With revTPSS, we obtain for a H interstitial defect (H(i)) in Sr2LaPt (#129) (remark: in a cell of 16 atoms) a binding energy Eb of one inserted H atom of 0.85 eV and a lattice volume expansion due to a single hydrogen interstitial of -1.6 Å3.
With r2SCAN, we obtain for Y2AsSe (#123) an atomic volume of 24.2 Å^3/atom.
With r2SCAN, we obtain for NdNi3Ga2 (#189) (remark: 4f moments left out) a magnetic moment of 0.00 μB/atom.
Calculations on Tl2ZnSnS4 (#121) with r²SCAN+rVV10 yield an atomic volume of 24.3 Å^3/atom.
With r2SCAN, we obtain for the (01-1) PtIn8(PF6)7F6 surface (#1) (remark: perhaps lowered by a distortion) a surface energy γ of 0.14 J m-2.
With G₀W₀@r²SCAN, we obtain for brownmillerite-type Ca2Al2O5 a theoretical spin-orbit-corrected G0W0 minimum direct gap of 6.40 eV and a theoretical energy difference between the lowest direct and fundamental quasiparticle gaps (G₀W₀ including spin–orbit coupling) of 0.00 eV.
With HSE06, we obtain for In2GeTe4 (#82) a theoretical band-gap energy of 1.06 eV.
With r2SCAN, we obtain for ZrSn2 (#70) a shear modulus μ of 61 GPa and a Young's modulus of 151 GPa.
Calculations on α-ZrPt with r2SCAN yield a shear modulus μ of 59 GPa and a Young's modulus of 159 GPa.
Calculations on the (010) Ca2AlGe2 surface (#72) with r2SCAN yield a workfunction of 3.30 eV.
Calculations on Al4CO4 (Cmc21) with r²SCAN+rVV10 yield a magnetic moment of 0.00 μB/atom.
With r2SCAN, we obtain for Hf2TiO6 (#14) a formation enthalpy of -3.62 eV atom⁻¹.
With r2SCAN, we obtain for Sr3Cd4Sn4 (#71) a magnetic moment of 0.00 μB/atom.
Calculations on Li on Zn's site in Zn(N3)2 (P21/c) with the study of a defect (r²SCAN+rVV10, against HSE06's band edges) yield a defect formation energy at mid-gap under the most favorable growth conditions of -1.40 eV.
Calculations on NaGdO2 (I41/amd) with PBEsol ΔSCF, scaled to measurement yield an estimated E_abs (Ce³⁺, lowest 4f→5d) of 3.09 eV.
With PET-OMAD, anharmonic (SCPH), on a structure that the potential relaxed and DFT didn't, we obtain for Cu8In4Al4Te15S (#1) (temperature: 300) an anharmonicity measure σ^A at 300 K without zero-point motion (SCPH, machine-learned potential) of 0.27.
Calculations on the (112) Pd3Cu surface (#139) with r2SCAN yield a workfunction of 5.11 eV.
With r2SCAN, we obtain for DyCu2Ge2 (#139) a compression modulus of 113 GPa.
With r2SCAN, we obtain for Ti3V3N (Fd-3m) an atomic volume of 13.3 Å^3/atom.
Calculations on the (102) surface of La2O (P4/mmm) with r²SCAN+rVV10 yield a surface energy γ of 1.06 J m-2.
Calculations on Ba4Zr3O10 (#139) with r²SCAN+rVV10 yield a ρ_calc of 6.16 g/cc, a decomposition energy (negative if stable) of 0 meV per atom and a crystal binding energy relative to isolated atoms of 6.83 eV atom⁻¹.
Calculations on the (11-20) rhombohedral PbNb2O6 surface (#160) with r2SCAN yield a surface energy γ of 0.95 J m-2.
Calculations on Rb3PS4 (#62) with HSE06 yield a theoretical minimum direct band gap of 4.08 eV and a theoretical energy gap including spin-orbit interaction of 4.07 eV.
With r2SCAN, we obtain for the (10-13) surface of Ce3Bi2S (P-3m1) a surface energy γ of 0.65 J m-2.